## LiCa$_{4}$P$_{3}$N$_{6}$ [Im$\bar{3}$m], same cell size and shape as LiCa$_{4}$B$_{3}$N$_{6}$
DFT (PBEsol) results
remark: without LO-TO splitting
highest optical phonon frequency at Γ: 1227 cm⁻¹

## Zr$_{6}$C$_{3}$N$_{2}$ [C2/m]
r²SCAN+SOC results
average DOS within approximately ±0.4 eV of the Fermi level: 0.295 states/eV per atom

## MoRu$_{2}$Co [P4/mmm], same cell size and shape as TaRu$_{2}$Co
TM results
magnetic moment: 0.06 μ_B/atom

## ordered Cs$_{1.5}$Li$_{1.5}$P [R$\bar{3}$m], same cell size and shape as Cs$_{3}$Li$_{3}$As$_{2}$
MACE-MPA-0 (machine-learned potential) results
lowest zone-center optical phonon frequency (negative if imaginary): 24.70 cm⁻¹

## α-Ti [P6$_{3}$/mmc], -2.4% biaxial strain parallel to (10$\bar{1}$0)
DFT (PBEsol) results
average DOS within approximately ±0.2 eV of the Fermi level: 1.204 states/eV per atom
average Fermi velocity: 2.623 10⁵ m/s
strain energy E$_{s}$: 12.20 meV atom⁻¹
direction-averaged in-plane stress σ$_{ip}$ (positive for tension): -4.341 GPa

## Lu$_{4}$PAsBi$_{2}$ [P2/m]
DFT (PBEsol) results
compression modulus: 75 GPa

## Co$_{4}$Zn [I4/m]
DFT (PBEsol) results
compression modulus: 210 GPa

## Sr3V2O6 [I4/mmm]
DFT (PBEsol) results
remark: doubtful
elastic stiffness constant C$_{44}$: 65.21 GPa
Poisson's ratio (Hill): 0.253
isotropic aggregate V$_{P}$: 6.696 km/s
v$_{t}$ (polycrystal): 3.849 km/s
elastic Debye temperature θ$_{D}$: 539.6 K

## V3CoIr2 [C2/m]
AM05 results
remark: doubtful: it includes the strain energy of another functional's geometry
formation energy per atom: -0.39 eV atom⁻¹

## Mg$_{5}$TiAl$_{2}$ [C222]
SCAN results
magnetic moment: 0.27 μ_B/atom

## TiV$_{4}$W [F$\bar{4}$3m], +1% biaxial strain parallel to (001)
DFT (PBEsol) results
remark: without LO-TO splitting
highest optical phonon frequency at Γ: 395 cm⁻¹

## elpasolite-type NaK$_{2}$GaF$_{6}$
PET-MAD-S 1.6 (machine-learned potential) results
volume: 13.8 A^3/atom

## c-Hf$_{3}$N$_{4}$
DFT (LDA) results
volume: 10.3 A^3/atom
experiment: volume 10.75 Å³/atom (diffraction)

## ordered SnS0.25Se0.25Te0.5 [R3m]
PET-OMat-S (machine-learned potential) results
volume: 29.6 A^3/atom

## Ag$_{5}$Si [P$\bar{6}$2m]
DFT (r2SCAN) results
volume: 16.8 A^3/atom

## GePb$_{2}$Si$_{2}$C$_{4}$Sn [P1]
hybrid DFT (HSE06) results
computed band gap: 1.20 eV